Computed values

Pd2Pt8As3Se5 (space group P1)
functional: r2SCAN meta-GGA
theoretical electronic band gap: 0.00 eV

AgS2Sc (space group P3m1)
functional: G0W0 with spin-orbit coupling
theoretical electronic band gap: 2.86 eV

O6TiV2 (space group Amm2)
functional: HSEsol
theoretical electronic band gap: 2.11 eV

Cs5RbIn2Bi2As2 (space group C2/m)
functional: HSE06 hybrid DFT
theoretical electronic band gap: 0.92 eV

IrMo8 (space group P-31m), spin-restricted
functional: r2SCAN meta-GGA
theoretical electronic band gap: 0.00 eV

Ga3La2O10Pd11Th4 (space group Cmcm)
functional: r2SCAN meta-GGA
theoretical electronic band gap: 0.00 eV

CaF2HK (space group Pnma)
functional: r2SCAN meta-GGA
theoretical electronic band gap: 5.41 eV

SrCa(O2)2 (space group C2/m)
functional: DD-RSH-CAM with spin-orbit coupling
theoretical electronic band gap: 7.00 eV

Ga6Ni12Si (space group R-3)
functional: r2SCAN meta-GGA
theoretical electronic band gap: 0.00 eV

B4NbTa (space group P6/mmm)
functional: r2SCAN meta-GGA
theoretical electronic band gap: 0.00 eV

GeO16Si7 (space group Cmmm)
functional: HSE06 hybrid DFT
theoretical electronic band gap: 6.79 eV

GeIn2P4Zn (space group I-42m)
functional: r2SCAN meta-GGA
theoretical electronic band gap: 1.24 eV

As3GaSnZn (space group P2221)
functional: HSE06 hybrid DFT
theoretical electronic band gap: 0.90 eV

Al2SbTe (space group P-3m1)
functional: HSE06 hybrid DFT
theoretical electronic band gap: 1.11 eV

LiBaP (space group P63/mmc)
functional: r²SCAN+rVV10
theoretical electronic band gap: 1.32 eV

TaSb3O8 (space group P-1)
functional: HSE06 hybrid DFT
theoretical electronic band gap: 3.49 eV

Al2GeTe (space group I-42d)
functional: HSE06 hybrid DFT
theoretical electronic band gap: 1.64 eV

As2SSe2 (space group P21)
functional: HSE06 hybrid DFT
theoretical electronic band gap: 1.84 eV
measured: As2SSe2 (amorphous): optical gap 1.62 eV (298 K, glass; edge at 15% transmission, 0.178 cm thick (absorption about 8 cm-1), optical transmission)

As2Be2Zn (space group P-421m)
functional: r²SCANh
theoretical electronic band gap: 1.00 eV

Ti2Nb2In (space group R-3m)
functional: r2SCAN meta-GGA
theoretical electronic band gap: 0.00 eV

P2Sn2Sr (space group R-3m)
functional: HSE06 hybrid DFT
theoretical electronic band gap: 0.06 eV

Cs2PdTe2 (space group Pbam)
functional: r²SCAN+rVV10
theoretical electronic band gap: 0.80 eV

BH4P (space group Amm2)
functional: r²SCAN+rVV10
theoretical electronic band gap: 5.09 eV

BNa3Se3 (space group C2/c)
functional: HSE06 hybrid DFT
theoretical electronic band gap: 3.03 eV

GaTaO4 (space group Cmmm)
functional: HSE06 hybrid DFT
theoretical electronic band gap: 3.63 eV
measured: GaTaO4 (P2/c): band gap 4.61 eV (powder, diffuse reflectance)

Hg2CdZnSe4 (space group I-42m)
functional: r²SCAN+rVV10
theoretical electronic band gap: 0.25 eV

Nd2O5PdPt (space group Pm)
functional: an optimally tuned hybrid
remark: 4f levels left out
theoretical electronic band gap: 2.80 eV

Co2SnTeZr2 (space group I-42d)
functional: r²SCAN+rVV10
theoretical electronic band gap: 1.19 eV

AsCd2InS2 (space group Cmc21)
functional: HSE06 hybrid DFT
theoretical electronic band gap: 0.60 eV

CaO11V4 (space group C2/m)
functional: DD-r²SCANH
theoretical electronic band gap: 4.74 eV

Ag2MgGeTe4 (space group I-42m)
functional: r²SCAN+rVV10
theoretical electronic band gap: 0.35 eV

Mg2Zn2GaAsSe4 (space group R3m)
functional: r2SCAN meta-GGA
theoretical electronic band gap: 1.53 eV